Calculated properties

| crystal | space group | system | functional | remark | result | experiment |
|---|---|---|---|---|---|---|
| Ga5AlN6 | C222 | neutral N monovacancy (V(N)) (next to 1 Al and 3 Ga), calculated in a cell of 24 atoms | r2SCAN | - | calculated largest gap near E_F 1.947 eV; calculated gap between the highest occupied and lowest unoccupied levels 0.000 eV | - |
| CaCl2 | - | (101) film, about 14 Å thick | GW (G₀W₀@r2SCAN) | doubtful | calculated smallest direct gap 8.666 eV | - |
| Al6As5Sb | Pm | neutral Al vacancy (site 2 of 6), 24-atom cell | HSE06 | - | calculated gap between the highest occupied and lowest unoccupied levels 0.000 eV | - |
| CdAs2 | Pna21 | (110) surface, 9.9 Å film | PBEsol+D3(BJ) | - | calculated smallest direct gap 1.022 eV | - |
| ThAsS | P4/nmm | (100) surface plane, t_film = 6.0 Å | PBEsol | - | WF 3.42 eV | - |
| SnPb2Ge2Si | Cm | - | r2SCAN | - | formation energy from the elements 0.21 eV per atom | - |
| ZrTa2Ir2Ga2 | R-3m | (10-11) surface plane, t_film = 11.1 Å | r2SCAN | - | N(E) within ~0.2 eV of E_F 0.692 states/eV per atom | - |
| Mg2ZnN2 | C2/m | neutral Cu interstitial (Cu(i)), 40-atom host supercell, chemical potentials taken from the elemental phases | PBEsol | - | E_form 1.85 eV | - |
| WTe2 | P-6m2 | - | r2SCAN+rVV10 | - | length of lattice vector a 3.537 Å; c 22.06 Å; crystallographic density D_x 9.150 g/cc; mean NN distance 2.722 Å; mean layer spacing 7.353 Å | WTe2 (orthorhombic, Pmn21): density = 9.43 g/cm³ (298 K) |
| TiMo3Te8 | Pmm2 | neutral Mo-on-Te antisite defect (Mo(Te)) (site 4 of 4), calculated in a cell of 24 atoms | LDA | - | N(E) within ~0.4 eV of E_F 0.617 states/eV per atom | - |
| Ba6GaBi2 | P-62m | - | r2SCAN | - | formation energy from the elements -0.76 eV per atom | - |
| MoGaO4 | I4_1md | (110) surface plane, t_film = 9.2 Å | PBEsol+DMFT | - | largest paramagnetic-state d-shell local moment at long times 1.492 μ_B; largest instantaneous d-shell magnetic moment 2.029 μ_B | - |
| cotunnite-type MnF2 | Pnma | neutral Li interstitial (Li(i)), supercell size: 24 atoms, chemical potential limit: Mn-rich | r2SCAN+rVV10 | not the ground state | E_form 1.72 eV | - |
| LaVO4 | I4_1/a | (001) surface plane, t_film = 8.9 Å | WC | - | calculated E_gap 2.97 eV | bulk LaVO4 (monoclinic monazite, P21/c): band gap = 3.4 eV (powder, 300 K, diffuse reflectance) |
| Y2PtTe | R-3m | (11-20) surface plane, t_film = 4.1 Å | r2SCAN+D3(BJ) | - | specific surface energy 1.09 J/m^2 | - |
| CoAl5 | P-3m1 | (10-10) surface plane, t_film = 4.9 Å | HSE06 | - | N(E) within ~0.2 eV of E_F 0.333 states/eV per atom; largest atomic spin magnetic moment 1.644 μ_B | - |